DFT results

Within AM05, GeSi5(11-20) (P3m1) (hydrogen-terminated film, 7.8 Å thick) is found to have a calculated lowest direct band-gap energy E_dir of 1.171 eV.
Within HSE06 hybrid DFT, ordered Mg0.5Zn0.5O(11-20) (P3m1) (film 9.8 angstroms in thickness) is found to have a calculated lowest direct band-gap energy E_dir of 3.769 eV. Experiment gives Mg0.5Zn0.5O (alloy, P63mc) a band gap of 4.5 eV (film).
Within HSE06 hybrid DFT, PbSb2O6-type CaSb2O6(11-20) (P-31m) (film 5.3 angstroms in thickness) is found to have a calculated lowest direct band-gap energy E_dir of 3.966 eV.
Within HSE06@PBE, scheelite ZrGeO4(001) (film 5.3 angstroms in thickness) is found to have a calculated lowest direct band-gap energy E_dir of 5.712 eV.
A thin (10-10)-oriented layer of aluminum gallium nitride (Al5GaN6) (~9 Å slab cut parallel to {11-20} of the hexagonal parent structure, with In occupying the outermost Al sites) was studied in r2SCAN meta-GGA, where its calculated lowest direct band-gap energy E_dir equals 1.493 eV.
An isolated sheet of BP (P6_3/mmc) (number of layers: 2) was studied in rev-vdW-DF2, where its calculated lowest direct band-gap energy E_dir equals 0.440 eV. In experiments on BP (F-43m), the smallest direct gap is 4.25 eV (film, photo- and electroreflectance).
Within PBEsol+D3(BJ), 2H epsilon-GaSe is found to have a calculated lowest direct band-gap energy E_dir of 0.693 eV. Experimentally, it has a smallest direct gap of 2.13 eV (ε, single crystal, 4.2 K, magneto-optical absorption).
An isolated sheet of W3S4Se2 (Cm) (1-layer) was studied in r²SCAN+D3(BJ), where its calculated lowest direct band-gap energy E_dir equals 1.885 eV.
The (11-20) surface of CaGa2As2 (R-3m) (8.1 Å film) was studied in DFT (PBEsol), where its calculated lowest direct band-gap energy E_dir equals 0.230 eV.
O1-NiO2 was studied in HSE06 hybrid DFT, where its calculated lowest direct band-gap energy E_dir equals 2.420 eV.
Zn5SSe2Te2 (R3m) was studied in DFT-LDA, where its calculated lowest direct band-gap energy E_dir equals 0.199 eV.
Within HSE06@PBE, an isolated sheet of alpha-GeSe (number of layers: 4) is found to have a calculated lowest direct band-gap energy E_dir of 1.384 eV. When GeSe (Pnma) is measured, the smallest direct gap is 1.52 eV (nanostructure, 4 layers, diffuse reflectance).
SrCa3O4 (C2/m) was studied in HSE06@PBE, where its calculated lowest direct band-gap energy E_dir equals 5.662 eV.
Within vdW-DF-cx, the (11-20) surface of AlBN2 (P3m1) (4.3 Å film) is found to have a calculated lowest direct band-gap energy E_dir of 1.528 eV.
hafnium tin oxide (HfSnO4) (P2_1/c) was studied in PBE0@PBE, where its calculated lowest direct band-gap energy E_dir equals 5.144 eV.
2H-Si0.5Ge0.5(11-20) (hydrogen-terminated film, 7.9 Å thick) was studied in DFT (PBE), where its calculated lowest direct band-gap energy E_dir equals 2.047 eV.
RbC2N3 (Pbcm) was studied in HSE06@PBE, where its calculated lowest direct band-gap energy E_dir equals 5.834 eV.
BiSbTe3 (R3m) was studied in PBE+D3(BJ) (remark: doubtful: the gap is so narrow that the bands may be crossed or inverted), where its calculated lowest direct band-gap energy E_dir equals 0.079 eV.
Within HSEsol, the (11-20) surface of YScO3 (P3m1) (7.1 Å film) is found to have a calculated lowest direct band-gap energy E_dir of 4.451 eV.
A thin (001)-oriented layer of ordered Hf0.5Zr0.5O2 (approximately 8 Å in thickness, {101}-oriented in the parent tetragonal frame, sulfur in place of the outermost oxygen) was studied in DFT-LDA, where its calculated lowest direct band-gap energy E_dir equals 1.972 eV.
Within HSEsol, ScSnSbTe4 (R3m) is found to have a calculated lowest direct band-gap energy E_dir of 0.678 eV.
The (0001) surface of alpha-quartz GeO2 (P3121) (5.7 Å film) was studied in r²SCAN+SOC, where its calculated lowest direct band-gap energy E_dir equals 2.435 eV. Measurements on bulk GeO2 (hexagonal, quartz type, P3121) find a band gap of 6.6 eV.
Within HSE06@PBE, ordered CdS0.5Se0.5 (P3m1) is found to have a calculated lowest direct band-gap energy E_dir of 1.619 eV.
The (11-20) surface of Ga2AlAs3 (P3m1) (8.0 Å film) was studied in DFT-LDA, where its calculated lowest direct band-gap energy E_dir equals 1.370 eV.